Simulation summary

CaPbHfTiO6 in Pm / DFT-PBEsol (remark: doubtful) / hole effective mass (harmonic mean over directions) 1.623 m_0
InS in P-6m2, sheet, 1 layer / PBE+D3(BJ) / conduction band minimum below the vacuum level 4.50 eV
TiTaSi4 in F222, neutral Ti vacancy defect, 36-atom cell, from the pure elements / DFT (r2SCAN) (remark: doubtful: it includes the strain energy of another functional's geometry) / defect formation enthalpy ΔHf 4.08 eV
In3PAsSb in P3m1, (11-20) surface, 8.9 Å film / DFT-PBE / mean nearest-neighbor separation 2.648 Å / slab thickness d between the centres of the outermost atoms 7.780 Å / minimum nearest-neighbour distance 2.545 Å
TiVSi4 in F222, (110) surface, 6.1 Å film / DFT-PBEsol / mean nearest-neighbor separation 2.436 Å / slab thickness d between the centres of the outermost atoms 5.113 Å / minimum nearest-neighbour distance 2.391 Å
WMo3S8 in P1, Sc substitutional on Mo (site 2 of 3), 1 in 12 / hybrid DFT (HSE06) (remark: doubtful) / M_tot per cell 0.500 μB / highest spin moment of any atom 0.127 μB
HgZnSeTe in P3m1, (11-20) surface, 8.6 Å film / DFT-PBEsol / ionization potential (IP) 5.43 eV
D019 Fe3Ge in P6_3/mmc, (0001)-oriented surface, 6.2 Å film / DFT-PBEsol / work function φ 4.80 eV
Al6As3SbP2 in Cm, (010) surface, 6.0 Å film / PET-OMAD-S (machine-learned potential) / surface energy per unit area 0.91 J/m2
Cs3RbCl4 in Cmmm, neutral native Cl interstitial, 32-atom cell / DFT-PBE / M_tot per cell 1 μB / highest spin moment of any atom 0.230 μB
CoPd2Ni2 in I4mm, (110) surface, 7.4 Å film / EAM (force field) / surface energy per unit area 1.71 J/m2
graphite (carbon) in P6_3/mmc, two-dimensional (2D) nanosheet, 1 layer / DFT (r2SCAN) (remark: doubtful) / work function φ 4.28 eV; vs expt.: C (graphene, P63/mmc): work function = 4.5 eV (monolayer, UPS)
TiNbB2 in Pmn21 / PET-MAD-S 1.6 (machine-learned potential) / formation energy per atom -0.92 eV/atom
SnS2 in I-42d, (110) surface, 15.2 Å film / DFT-PBE / mean nearest-neighbor separation 2.392 Å / slab thickness d between the centres of the outermost atoms 14.88 Å / minimum nearest-neighbour distance 2.228 Å
RhPt in R-3m, (11-20)-oriented surface, 6.8 Å film / DFT-PBEsol / mean nearest-neighbor separation 2.616 Å / slab thickness d between the centres of the outermost atoms 5.301 Å / minimum nearest-neighbour distance 2.572 Å
lead metaantimonate in P-31m, neutral H interstitial, 27-atom cell, from the pure elements / LAK (remark: doubtful: it includes the strain energy of another functional's geometry) / defect formation enthalpy ΔHf 1.45 eV
NbPS in Immm, (001) surface, 11.9 Å film / DFT-PBEsol / work function φ 5.07 eV
iron monosulfide in P4/nmm / PBE+D3(BJ) / lattice parameter a 3.578 Å / c 4.864 Å / mass per unit volume 4.687 g cm⁻³ / mean nearest-neighbor separation 2.168 Å / mean interlayer distance 4.864 Å; vs expt.: a = 3.675, c = 5.03 Å (mackinawite, sulfur-deficient FeS1-x, x 0.04-0.07), density = 4.3 g/cm³ (mackinawite, natural mineral, minor Ni, calculated from X-ray cell)
CaCdBi4O12 in Pm, neutral O vacancy defect (site 2 of 8), 36-atom cell, from the pure elements / DFT (r2SCAN) (remark: doubtful: it includes the strain energy of another functional's geometry) / defect formation enthalpy ΔHf 1.03 eV
Mg2GeSiN4 in Pc, Bi substitutional on Ge, 1 in 4 / HSE06@PBE / calculated widest band gap in the vicinity of the Fermi level 1.899 eV / calculated HOMO-LUMO gap 0.975 eV / M_tot per cell 1 μB / highest spin moment of any atom 0.106 μB
PbSb2O6-type strontium metaantimonate in P-31m / DFT (r2SCAN) / calculated widest band gap in the vicinity of the Fermi level 3.726 eV / calculated HOMO-LUMO gap 3.726 eV; vs expt.: band gap = 5.0 eV (powder, optical)
Cr2SbTe in P-6m2, (11-20)-oriented surface, 4.0 Å film / hybrid DFT (HSE06) / net spin moment 1.75 μB per atom
Cu2HgZn in Pmmm, (110) surface, 8.6 Å film / PW91 / work function φ 4.54 eV
ilmenite CdSnO3 in R-3 / r2SCAN+D3(BJ) / calculated bandgap 1.80 eV; vs expt.: band gap = 3.07 eV (ilmenite)
MgHg2ZnS4 in Pmm2 / MACE-MPA-0+D3(BJ) (machine-learned potential) / modulus of rigidity (Hill average) 16.30 GPa / E_VRH 44.89 GPa / isotropic Poisson ratio (VRH) 0.377
MoGeSi in I4mm, (110) surface, 11.5 Å film / optB88-vdW (remark: doubtful: it includes the strain energy of another functional's geometry) / surface energy per unit area 1.98 J/m2
PdPtHgTe3 in C2/m / DFT-PBEsol (remark: doubtful) / formation energy per atom -0.30 eV/atom
MgZn2SeTe2 in Imm2, (010)-oriented surface, 4.3 Å film / HSE06@PBE / calculated bandgap 2.62 eV
Bi4Sb2Te9 in C2/m, two-dimensional (2D) nanosheet, 2 layers / hybrid DFT (HSE06) / calculated minimum vertical band gap 0.892 eV
CdHgS2 in R3m, (11-20)-oriented surface, 8.3 Å film / DFT-PBEsol / mean nearest-neighbor separation 2.474 Å / slab thickness d between the centres of the outermost atoms 6.683 Å / minimum nearest-neighbour distance 2.462 Å
Ga2Al2GeO8 in C2/m / DFT-PBEsol / calculated minimum vertical band gap 3.032 eV
InBP2 in P3m1, neutral B on the P site (3-fold site), 36-atom cell, from the pure elements / r2SCAN+rVV10 / defect formation enthalpy ΔHf 1.89 eV